[HSE06] triclinic Ag₂CdZn₃Ga₂S₈ (P1, triclinic), at 4 GPa: computed minimum direct band gap = 2.850 eV
[B3PW91] monoclinic SbS₂ (C2/m, monoclinic): computed minimum direct band gap = 2.415 eV
[HSE12] trigonal NaLiZnS₂ (P3m1, trigonal), +1.5% biaxial strain in the (0001) plane, other dimensions held: computed minimum direct band gap = 3.265 eV, hole conductivity effective mass (directional harmonic mean) = 0.763 m_e; vs lab value: unstrained NaLiZnS2 (alloy, P-3m1): band gap = 3.41 eV (UV-Vis transmission)
[HSE06] orthorhombic LaScO₂Se (Cmcm, orthorhombic), +3.6% uniaxial strain along [100], other dimensions held: computed minimum direct band gap = 3.021 eV, strain energy = 11.41 meV per atom, tension-positive uniaxial stress = 5.731 GPa
[GGA-PBEsol] Si3Ge5 (R3m): computed minimum direct band gap = 0.494 eV
[GW (G₀W₀@r2SCAN)] triclinic CuBiW₂O₈ (P1, triclinic): computed minimum direct band gap = 2.139 eV; vs lab value: smallest direct gap = 1.95 eV (powder, optical absorption)
[r2SCAN+rVV10] triclinic C₁₀H₁₆N₂O₈Pd (P1, triclinic), at 1.5 GPa: computed minimum direct band gap = 3.034 eV
[vdW-DF2] Pb2SnZnSe4 (Pm), on the lattice of Pb2SnZnS4: computed minimum direct band gap = 1.206 eV
[GW (G₀W₀@r2SCAN)] triclinic AlIn₂Se₃ (P1, triclinic), +1.2% uniaxial strain along [010]: computed minimum direct band gap = 2.029 eV
[r2SCAN+D4] rhombohedral ordered Bi₂S₁.₅Te₁.₅ (R3m, rhombohedral): computed minimum direct band gap = 0.547 eV; vs lab value: Bi2S1.5Te1.5 (alloy, R-3m): band gap = 0.2 eV (ARPES at 10-80 K)
[LDA] tetragonal ordered Ga₀.₈Al₀.₂As (I-4, tetragonal), +1.5% biaxial strain in the (001) plane: computed minimum direct band gap = 0.581 eV; vs lab value: Ga0.8Al0.2As (alloy, F-43m): band gap = 1.7 eV (film, host layers of quantum well solar cell)
[HLE17] monoclinic BaPbHgO₂Cl₂ (Cm, monoclinic), on the lattice of BaPbHgO2Br2: computed minimum direct band gap = 3.832 eV